Simulation summary

Formula  Space group  System  lab value  Functional  Remark  Result
Cs2LiSbI6  Fm-3m  -  -  PET-OMAD-S (machine-learned potential)  without LO-TO splitting  highest-frequency Γ mode without LO–TO splitting 197 cm-1
W3MoS4Se4  Pmm2  (010) plane strained biaxially by -1%  -  PBE+D3(BJ)  -  theoretical minimum vertical band gap 1.004 eV
InGa3Se3S  P3m1  +1.5% uniaxial strain along [0001]  -  GW (G₀W₀@PBE)  -  theoretical VBM–CBM gap 1.8 eV
thallium arsenic selenide  R3m  -  band gap = 1.3 eV  SCAN  -  theoretical VBM–CBM gap 1.0 eV
CuAu-ordered Ga2PAs  P-4m2  -  Ga2PAs (alloy, F-43m): band gap = 2.0 eV (300 K)  GW (G₀W₀@PBE)  -  theoretical VBM–CBM gap 1.7 eV
Sr2HfMnO6 (strontium hafnium manganese oxide)  P4/mmm  P4/mmm symmetry prior to optimization  -  AM05  not the ground state  net spin moment 0.3 Bohr magnetons per atom
Lu3InN4 (lutetium indium nitride)  C2/m  C2/m atomic arrangement with 46% mixed pairs  -  PET-MAD-S 1.6 (machine-learned potential)  -  relative energy vs. the C2/m ordering with 42% heteroatomic pairs 0.990 meV/atom
Co-Ni-Cu compound CoNi3Cu8  Pm-3m  (110) plane strained biaxially by -3.6%  -  DFT-PBE  -  cell volume per atom 14 Å3/atom
Ir-Co compound IrCo5  Amm2  (100) plane strained biaxially by +1%  -  DFT-PBE  -  longest Co–neighbour distance in the first coordination sphere 2.668 Å; out-of-plane strain ε⊥ for the (100) orientation -0.664 %
Cd2AsF  R-3m  at 10 GPa  -  PW91  -  electronic DOS in a window of about ±0.2 eV centered on the Fermi energy 0.055 states/eV per atom
wurtzite GaN  P63mc  started as wurtzite  volume = 11.52 Å³/atom (diffraction)  GFN1-xTB (tight binding)  -  cell volume per atom 13 Å3/atom
NaLiTa2O6 (sodium lithium tantalum oxide)  Amm2  -  -  PBE0@PBE  -  theoretical VBM–CBM gap 5.0 eV
As2InB3N6  P3m1  -  -  r2SCAN+D3(BJ)  -  electronic DOS in a window of about ±0.4 eV centered on the Fermi energy 0.206 states/eV per atom
alpha-tin(II) oxide  -  -  -  DFT (LDA)  without LO-TO splitting  highest-frequency Γ mode without LO–TO splitting 473 cm-1
ScInN2 (scandium indium nitride)  P3m1  (0001) plane strained biaxially by -0.75%  -  B3LYP  -  theoretical minimum vertical band gap 2.979 eV
CdSrCuO3 (cadmium strontium copper oxide)  Imm2  -  -  DFT-PBE  doubtful: it includes the strain energy of another functional's geometry  ΔEf -1.3 eV per atom
Zn6SeS2Te3  P31m  +1.6% biaxial strain in the (0001) plane, other dimensions held  -  PET-OMat-S (machine-learned potential)  without LO-TO splitting  highest-frequency Γ mode without LO–TO splitting 269 cm-1
β-NaFeO2-type zinc germanium dinitride  -  (010) plane strained biaxially by -2.4%  ZnGeN2 (Pna21): a = 5.454, b = 6.441, c = 5.194 Å (diffraction, on the paper's own axes)  DFT-PBE  -  a-axis lattice constant 5.378 Å; lattice parameter b 6.611 Å; lattice constant c 5.123 Å; mass per unit volume 6.054 g cm⁻³; nearest-neighbor distance averaged over all atoms 1.904 Å; shortest center-to-vertex distance in the N coordination polyhedron 1.861 Å
Rb2SrBaBr6 (rubidium strontium barium bromide)  P21/c  -  -  SevenNet-0 (machine-learned potential)  -  ΔEf -2.1 eV per atom
ZrCo6Ge3Si3  P-6m2  (0001) plane strained biaxially by +1.6%  -  DFT (r2SCAN)  -  a-axis lattice constant 5.023 Å; lattice constant c 7.536 Å; mass per unit volume 7.532 g cm⁻³; nearest-neighbor distance averaged over all atoms 2.374 Å; shortest center-to-vertex distance in the Ge coordination polyhedron 2.353 Å; longest Ge–neighbour distance in the first coordination sphere 2.417 Å
Ti5SnC6  C2/m  -  -  GFN1-xTB (tight binding)  -  K0 276 GPa
CuBiCl4 (copper bismuth chloride)  C2/m  -  -  r2SCAN+D3(BJ)-ATM  -  cell volume per atom 26 Å3/atom
PbGeC2  P-4m2  -  -  HSE06+D3(BJ)  -  theoretical minimum vertical band gap 1.285 eV
Zr2AlC MAX phase  P63/mmc  -  -  DFT-PBEsol  -  electronic DOS in a window of about ±0.2 eV centered on the Fermi energy 0.339 states/eV per atom